Simulation summary

## ScAlCO (space group P-3m1)
r²SCAN+rVV10 results
density: 3.58 g/cm³
energy above competing phases: 39 meV/atom
cohesive energy: 6.55 eV/atom

## Co<sub>2</sub>(PO<sub>4</sub>)F (space group I4<sub>1</sub>/amd)
a study of an altermagnet's splitting in HSE06 (with r²SCAN+U+rVV10's k-mesh correction) results
mean altermagnetic splitting in HSE06: 0.092 eV

## RhPdPtSi (space group C2/m), no spin
r²SCAN results
bulk modulus: 213 GPa

## PbFeF<sub>7</sub> (space group C2/m)
r²SCAN+U results
density: 5.45 g/cm³
energy above competing phases: 30 meV/atom

## cubic perovskite CsHgF<sub>3</sub>
G0W0 from r²SCAN (with r²SCAN's spin-orbit coupling added) results
calculated least direct gap by G0W0 with spin-orbit coupling: 5.70 eV
calculated excess of the least direct gap over the band gap by G0W0 with spin-orbit coupling: 2.37 eV

## VO<sub>2</sub> (space group Pmn2<sub>1</sub>)
r²SCAN+U results
largest atomic moment: 0.82 μB
magnetisation: 0.39 T

## BaNi<sub>3</sub>O<sub>6</sub> (space group Cmcm)
r²SCAN+U results
magnetic moment: 0.00 μB per atom

## MgMn2Ni3Sb3 (space group Imm2)
r²SCAN results
formation energy: -0.39 eV per atom

## Na<sub>2</sub>CrCl<sub>4</sub> (space group C2/c)
r²SCAN+U results
magnetic moment: 0.00 μB per atom

## NaTl<sub>2</sub>Ag<sub>3</sub>S<sub>3</sub> (space group P6<sub>3</sub>/mmc)
r²SCAN+rVV10 results
magnetic moment: 0.00 μB per atom

## LiCuPd2Cl6 (space group P-1)
HSE results
calculated band gap: 1.77 eV

## Rb<sub>5</sub>Ni<sub>2</sub>Pd<sub>3</sub>F<sub>15</sub> (space group R-3m)
r²SCAN+U results
magnetic moment: 0.00 μB per atom

## Li8Ga3 (space group R-3m)
GGA-PBE results
volume: 15.8 Å³ per atom

## K<sub>2</sub>Ba<sub>2</sub>Cu<sub>3</sub>F<sub>12</sub> (space group C2/m)
GGA-PBE results
calculated band gap: 0.71 eV

## Sb<sub>3</sub>B<sub>3</sub>O<sub>6</sub>(BO<sub>3</sub>)<sub>2</sub> (space group Cm)
GGA-PBE results
volume: 38.4 Å³ per atom

## Ba<sub>3</sub>Tb<sub>2</sub>O<sub>5</sub>Cl<sub>2</sub> (space group I4/mmm)
r²SCAN+rVV10 results
density: 6.02 g/cm³
energy above competing phases: 6 meV/atom

## Ra<sub>3</sub>CoO<sub>5</sub> (space group R3c)
r²SCAN+U results
density: 7.76 g/cm³
energy above competing phases: 34 meV/atom

## BaNbS3 (space group P63/mmc)
r²SCAN+rVV10 results
density: 4.66 g/cm³
energy above competing phases: 4 meV/atom
cohesive energy: 5.41 eV/atom
states at Fermi level: 0.26 per eV per atom

## Sb<sub>2</sub>O<sub>3</sub> (space group Cmc2<sub>1</sub>)
HSE results
calculated band gap: 3.91 eV
lab value: Sb2O3 (senarmontite, Fd-3m): band gap = 4.2 eV

## Cs<sub>4</sub>RaNp<sub>3</sub>O<sub>12</sub> (space group Amm2)
r²SCAN+rVV10 results
bulk modulus: 63 GPa

## V2F7 (space group Imma)
r²SCAN+rVV10 results
formation energy: -3.19 eV per atom

## MnAg<sub>7</sub>O<sub>2</sub> (space group R-3m)
r²SCAN results
density: 9.18 g/cm³
energy above competing phases: 32 meV/atom
cohesive energy: 3.47 eV/atom
states at Fermi level: 0.32 per eV per atom

## CoPd<sub>5</sub>P (space group P4/mmm)
r²SCAN results
formation energy: -0.30 eV per atom

## TaIr (space group Cmcm)
GGA-PBE results
volume: 16.6 Å³ per atom
lab value: TaIr (Pmma): volume = 15.47 Å³/atom (diffraction)